Calculated properties

Cu4Mn2SiGeS8 (space group Pm) was studied in LDA (remark: doubtful: it includes the strain energy of another functional's geometry), where its E$_{mix}$ (ref. Cu$_2$MnGeS$_4$ and Cu$_2$MnSiS$_4$, both Pmn21) equals 1.044 meV atom⁻¹. Within PBE, the (100) facet of Cr$_3$NbC$_4$ (space group C2/m) (14.4 Å thick layer) is found to have an average distance from each atom to its closest neighbor of 1.972 angstrom, a height difference between the highest and lowest nuclei in the film of 13.66 angstrom and a smallest interatomic separation of 1.754 angstrom. Within r²SCAN, tetragonal zirconium dioxide is found to have a cell parameter a of 3.601 angstrom, a lattice parameter c of 5.228 angstrom, a density of 6.035 g/cm^3, an average distance from each atom to its closest neighbor of 2.074 angstrom and a mean Zr–neighbor distance (4 nearest neighbors) of 2.074 angstrom. In experiments on it, a = 5.11 Å (tetragonal, face-centred fluorite-type cell) and the density is 6.1 g/cm³ (tetragonal, theoretical density). A neutral O interstitial in CdZnS2 (space group P3m1) (36-atom cell) was studied in PBEsol, where its maximum atomic displacement in the host lattice equals 0.503 angstrom. Within PET-OMat-S (machine-learned potential), CdK$_4$P$_2$ (space group R$\bar{3}$m) is found to have an elastic tensor component C$_{44}$ of 5.39 GPa, a ν$_{VRH}$ of 0.289, a polycrystalline P-wave velocity of 3.522 km s⁻¹, a v$_t$ (polycrystal) of 1.918 km s⁻¹ and a θ$_D$ from the mean sound velocity of 191.5 K. Within PBEsol, the (100) facet of Ni$_4$ReMo (space group C2/m) (7.6 Å thick layer) is found to have a near-Fermi-level density of states (DOS, window half-width ≈ 0.2 eV) of 1.098 states/eV per atom. FeCoPd (space group I4mm) was studied in PET-OMat-S (machine-learned potential) (remark: doubtful: it relaxed to a cell whose proportions differ from the given one's by over 8%), where its G$_H$ equals 53.75 GPa, its E$_{VRH}$ equals 145.8 GPa, its elastic tensor component C$_{11}$ equals 203.1 GPa, its elastic tensor component C$_{12}$ equals 150.9 GPa, its elastic tensor component C$_{13}$ equals 154.4 GPa and its elastic tensor component C$_{33}$ equals 200.8 GPa. N$_{O}$ (4-fold site) in yttrium niobate (YNbO$_4$) (space group P2/c) (1 out of 16) was studied in PBEsol, where its calculated maximum bandgap in the neighbourhood of the Fermi energy equals 2.043 eV and its calculated HOMO-LUMO gap equals 0.686 eV. As measured, undoped YNbO4 (C2/c) has a band gap of 4.1 eV (powder, absorption edge and luminescence excitation). Within MACE-MPA-0 (machine-learned potential), the (010) facet of Mo$_2$W (space group Fmmm) (4.4 Å thick layer) is found to have a surface energy σ of 2.7 J m⁻². The (001) surface of AgCuSn (space group I4/mmm) (6.6 Å film) was studied in r²SCAN, where its workfunction equals 4.5 eV. Within PBE+D3(BJ), Hf2ZrS4Se2 (space group C2/m) (remark: doubtful) is found to have a static dielectric constant κ of 36. A (110) film of NaYAgIn (about 8 Å thick) was studied in r²SCAN, where its near-Fermi-level density of states (DOS, window half-width ≈ 0.2 eV) equals 0.655 states/eV per atom. Ge$_{Sb}$ (site 2 of 6) in GaIn$_2$Sb$_3$ (space group Pm) (1 out of 12) was studied in LAK, where its calculated HOMO-LUMO gap equals 0.000 eV. Within r2SCAN+rVV10, the (001) surface of WGe2 (space group I4/mmm) (4.1 Å film) (remark: doubtful: it includes the strain energy of another functional's geometry) is found to have a surface energy σ of 1.8 J m⁻². The (100) facet of ordered RuP$_{0.5}$As$_{0.5}$ (space group Pmn2$_1$) (6.4 Å thick layer) was studied in PBE, where its workfunction equals 4.8 eV. Within PBEsol, the (110) facet of antifluorite sodium sulphide (space group Fm$\bar{3}$m) (11.6 Å thick layer) (remark: doubtful: it includes the strain energy of another functional's geometry) is found to have a surface energy σ of 0.4 J m⁻². RuWN (space group P4/nmm) was studied in LDA, where its near-Fermi-level density of states (DOS, window half-width ≈ 0.4 eV) equals 0.688 states/eV per atom. Within PBE, a two-dimensional crystal of ordered BiSbTe$_{0.5}$Se$_{2.5}$ is found to have an E$_{vac}$ − E$_{VBM}$ of 5.7 eV. A thin (001)-oriented layer of cobalt monosilicide (CoSi) (≈9 Å thick, Co → Fe substitution at the outermost Co sites) was studied in PBE, where its near-Fermi-level density of states (DOS, window half-width ≈ 0.2 eV) equals 0.745 states/eV per atom, its near-E$_F$ spin polarization equals -20.88 % and its largest on-site spin moment equals 1.344 μ_B. A sheet of HfSSe (space group P3m1) (4 layers) was studied in r2SCAN+rVV10 (remark: doubtful), where its E$_{vac}$ − E$_{VBM}$ equals 5.9 eV. Within PBEsol, WC-type NbN (space group P-6m2) is found to have a volume per atom of 11 Å³ per atom. Measurements on it find a volume of 10.44 Å³/atom (diffraction). The (0001) facet of trigonal tellurium (10.0 Å thick layer) was studied in LDA, where its workfunction equals 4.5 eV. When Te (P3121) is measured, the work function is 4.95 eV. Within MACE-MPA-0 (machine-learned potential), Zn$_{Li}^{×}$ (site 2 of 2) in ZnLi$_6$O$_4$ (space group P4$_2$/nmc) (supercell size: 44 atoms, reference: pure elements) is found to have an E$_f$ of 1.7 eV. Within SevenNet-0 (machine-learned potential), ordered Sc$_{0.6}$Al$_{0.4}$N (space group C2/m) is found to have a θ$_D$ from the mean sound velocity of 850.2 K.